DFT results

At the r2SCAN+U level, InMoO4 in Cmmm (remark: the magnetic order is undecided) shows a largest atomic moment of 0.56 μB, a magnetisation of 0.16 T and a lead of parallel spins over the best other order of 0.0 meV per magnetic atom. At the r2SCAN0 level, Pd8Pt7WF48 in No. 148 (remark: the magnetic order is undecided) shows a largest atomic moment of 1.52 μB and a magnetisation of 0.19 T. At the DFT (r2SCAN) level, MnIr7N16 in P1 shows a largest atomic moment of 2.73 μB, a magnetisation of 0.00 T and a lead of parallel spins over the best other order of -35 meV per magnetic atom. According to DFT (r2SCAN), La3Al2Sn2 in No. 71 has a largest atomic moment of 0.20 μB, a magnetisation of 0.00 T, a size of the spin polarisation at Fermi level of 0.00 % and a lead of parallel spins over the best other order of -7 meV per magnetic atom. At the r2SCANh level, CrSn7O16 in No. 5 (remark: the magnetic order is undecided) shows a largest atomic moment of 1.72 μB, a magnetisation of 0.08 T and a lead of parallel spins over the best other order of 0.0 meV per magnetic atom. According to DFT (r2SCAN), FeTa2S6 in P-31m (remark: the magnetic order is undecided) has a largest atomic moment of 3.53 μB, a magnetisation of 0.00 T, a size of the spin polarisation at Fermi level of 0.00 % and a lead of parallel spins over the best other order of -1 meV per magnetic atom. According to DFT (r2SCAN), GdTa3O9 in No. 62 (remark: the magnetic order is undecided) has a largest atomic moment of 6.89 μB, a magnetisation of 0.00 T and a lead of parallel spins over the best other order of 0.0 meV per magnetic atom. At the r2SCAN+rVV10 level, Y3GaO in Cmcm shows a largest atomic moment of 0.11 μB, a magnetisation of 0.00 T and a size of the spin polarisation at Fermi level of 0.00 %. According to DFT (r2SCAN), CaRuO3 in Pnma has a largest atomic moment of 1.13 μB, a magnetisation of 0.41 T, a size of the spin polarisation at Fermi level of 100 % and a lead of parallel spins over the best other order of 35 meV per magnetic atom. According to DFT (r2SCAN), Mn5Ga2Sn in I4/mmm (remark: the magnetic order is undecided) has a largest atomic moment of 4.02 μB, a magnetisation of 0.00 T, a size of the spin polarisation at Fermi level of 0.00 % and a lead of parallel spins over the best other order of -70 meV per magnetic atom. According to DFT (r2SCAN), Hg-1223 (Ba2Ca2Cu3HgO8) in No. 123 has a largest atomic moment of 0.47 μB, a magnetisation of 0.00 T, a size of the spin polarisation at Fermi level of 0.00 % and a lead of parallel spins over the best other order of -37 meV per magnetic atom. At the r2SCAN+U+rVV10 level, Mn2Sb3O6Br in P2/c shows a largest atomic moment of 4.10 μB, a magnetisation of 0.00 T and a lead of parallel spins over the best other order of -16 meV per magnetic atom. According to r2SCAN+U, Na3MnO4 in Pmn21 (remark: the magnetic order is undecided) has a largest atomic moment of 1.57 μB, a magnetisation of 0.20 T and a lead of parallel spins over the best other order of 0.0 meV per magnetic atom. According to r2SCAN+rVV10, ZrV2C in No. 65 (remark: the magnetic order is undecided) has a largest atomic moment of 0.20 μB, a magnetisation of 0.00 T, a size of the spin polarisation at Fermi level of 0.00 % and a lead of parallel spins over the best other order of -1 meV per magnetic atom. At the hybrid DFT (HSE06) level, orthoferrite TmFeO3 (remark: 4f moments left out) shows a largest atomic moment of 3.97 μB, a magnetisation of 0.00 T and a lead of parallel spins over the best other order of -186 meV per magnetic atom. When TmFeO3 (Pnma) is measured, the saturation magnetisation is 0.0141 T (orthoferrite (perovskite), 298 K, weak net moment of canted antiferromagnet). According to DFT (r2SCAN), NiAu in No. 129 (remark: the magnetic order is undecided) has a largest atomic moment of 0.78 μB, a magnetisation of 0.00 T, a size of the spin polarisation at Fermi level of 0.00 % and a lead of parallel spins over the best other order of -2 meV per magnetic atom. At the DFT (r2SCAN) level, La2RhAl4Ge2 in No. 139 (remark: the magnetic order is undecided) shows a largest atomic moment of 0.11 μB, a magnetisation of 0.04 T and a size of the spin polarisation at Fermi level of 18 %. According to r2SCAN+U, Ca2Mn3O8 in C2/m (remark: the magnetic order is undecided) has a largest atomic moment of 2.64 μB, a magnetisation of 0.70 T and a lead of parallel spins over the best other order of 0.0 meV per magnetic atom. In experiments on it, the ordered moment is 2 μB (for Mn, 4 K, neutron powder diffraction). According to DFT (r2SCAN), NbMnSi in No. 189 has a largest atomic moment of 2.82 μB, a magnetisation of 0.00 T, a size of the spin polarisation at Fermi level of 0.00 % and a lead of parallel spins over the best other order of -80 meV per magnetic atom. At the DFT (r2SCAN) level, Mn2Ni5Si in No. 123 shows a largest atomic moment of 3.61 μB, a magnetisation of 0.05 T, a size of the spin polarisation at Fermi level of 10 % and a lead of parallel spins over the best other order of -166 meV per magnetic atom. According to DFT (r2SCAN), ZrCoGe3 in No. 57 (remark: the magnetic order is undecided) has a largest atomic moment of 0.54 μB, a magnetisation of 0.00 T, a size of the spin polarisation at Fermi level of 0.00 % and a lead of parallel spins over the best other order of -1 meV per magnetic atom. According to DFT (r2SCAN), Co4AlGe3 in R3 has a largest atomic moment of 0.88 μB, a magnetisation of 0.36 T, a size of the spin polarisation at Fermi level of 98 % and a lead of parallel spins over the best other order of 9 meV per magnetic atom. According to DFT (r2SCAN), Ruddlesden–Popper bilayer strontium ruthenate in No. 68 (remark: the magnetic order is undecided) has a largest atomic moment of 1.12 μB, a magnetisation of 0.30 T, a size of the spin polarisation at Fermi level of 100 % and a lead of parallel spins over the best other order of 1 meV per magnetic atom. According to r2SCAN+rVV10, MnIn3Al8Sb12 in No. 1 has a largest atomic moment of 4.18 μB, a magnetisation of 0.06 T, a size of the spin polarisation at Fermi level of 83 % and a lead of parallel spins over the best other order of 7 meV per magnetic atom.